- NaMnCl3 in R-3, -3% biaxial strain in the (11-20) plane: SevenNet-l3i5 (machine-learned potential) volume 23.2 Å³/atom; vs experiment: unstrained NaMnCl3 (R-3): volume = 23.36 Å³/atom (diffraction)
- CaMn2Sb2 in P21/m: PBEsol+DMFT largest lasting moment of a d shell in the paramagnet 2.932 μB, largest instantaneous moment of a d shell 3.253 μB